Simulation summary

Experimentally, unstrained CaF2 (Fm-3m) has a band gap of 12.6 eV. GLLB-SC gives CaF2 [Fm-3m] (under biaxial strain of -1% in the (111) plane) a calculated band gap Eg of 13.12 eV.
PBEsol predicts that rock-salt NaH has a calculated band gap Eg of 3.60 eV.
When Sr2YTaO6 (P21/c) is measured, the optical gap is 4.7 eV (at room temperature, from the onset of optical absorption). PBEsol predicts that Sr2YTaO6 [I4/m] has a calculated band gap Eg of 3.89 eV.
GW (G0W0@PBE) predicts that CdBeSSe [P3m1] (under biaxial strain of -1.5% in the (0001) plane) has a calculated band gap Eg of 1.83 eV.
In the lab, Ga (Cmce) at ambient pressure shows a band gap of 0 eV (a metal, no gap). PBEsol predicts that Ga-I (10 GPa) has a calculated band gap Eg of 0.00 eV.
LDA+SOC gives NaAlGa [P4/nmm] a calculated band gap Eg of 0.00 eV.
As measured, unstrained CdF2 (Fm-3m) has a band gap of 8.0 eV (approximate value). LDA gives fluorite CdF2 (under biaxial strain of -1.6% in the (001) plane) a calculated band gap Eg of 2.97 eV.
In experiments on unstrained ZnO (zinc blende, F-43m), the band gap is 3.27 eV. PBEsol predicts that B3 ZnO (under biaxial strain of -1% in the (001) plane) has a calculated band gap Eg of 0.60 eV.